Computed values

Crystal  Symmetry  Case  observed  Method  Remark  Highest optical phonon frequency at Γ [cm-1]
tetragonal intermetallic FeCo$_2$Mn$_2$  I4/mmm, #139  -  -  MACE-MPA-0 (machine-learned potential)  without LO-TO splitting  232
tetragonal intermetallic FeNi$_2$  I4/mmm, #139  -  -  PBEsol  without LO-TO splitting  297
zinc-blende HgSe  F$\bar{4}$3m, #216  ε$_{biax}$ = -1.2% in the (111) plane  unstrained HgSe (F-43m): highest zone-centre phonon = 132 cm⁻¹ (far-infrared reflectivity)  r²SCAN  without LO-TO splitting  120
trigonal Hf$_2$TiCN$_2$  P$\bar{3}$m1, #164  -  -  PET-OMat-S (machine-learned potential)  without LO-TO splitting  619
GaAlN2  P4/mmm  -2% uniaxial strain along [001]  -  PBE  without LO-TO splitting  665
trigonal MoNbWC$_3$ (molybdenum niobium tungsten carbide)  P3m1, #156  -  -  MACE-MPA-0 (machine-learned potential)  without LO-TO splitting  564
trigonal CdZn$_2$Mg$_3$S$_3$Se$_3$  P31m, #157  -2.4% axial strain in the [0001] direction  -  PBEsol  without LO-TO splitting  346
tetragonal ordered SnS$_{0.5}$Te$_{0.5}$  P4/mmm, #123  under 0.5 GPa pressure  -  PBE  without LO-TO splitting  100
cubic Zr$_3$Ni$_3$Sb$_4$ (zirconium nickel antimonide)  I$\bar{4}$3d, #220  under 7.5 GPa pressure  -  r²SCAN  without LO-TO splitting  297
L12 Pd$_3$V  -  -  -  PBEsol  without LO-TO splitting  221
orthorhombic intermetallic CaCdCo$_2$Al$_8$  Cmmm, #65  -  -  MACE-MPA-0 (machine-learned potential)  without LO-TO splitting  450
cubic BN  F$\bar{4}$3m, #216  +2.4% strain along [110], no Poisson relaxation  unstrained BN (zinc blende, F-43m): highest zone-centre phonon = 1055 cm⁻¹ (UV Raman)  non-SCC DFTB (tight binding)  without LO-TO splitting  878
NbS$_2$ (niobium sulfide)  -  2D sheet  -  SevenNet-l3i5 (machine-learned potential)  without LO-TO splitting  359
LiMgPtSn  F-43m  -  -  PBEsol  without LO-TO splitting  346
Sr3Si2As4  C2/c  -  -  SevenNet-l3i5 (machine-learned potential)  without LO-TO splitting  394
hexagonal PdNiGe (palladium nickel germanide)  P6$_3$/mmc, #194  -  -  SevenNet-l3i5 (machine-learned potential)  without LO-TO splitting  255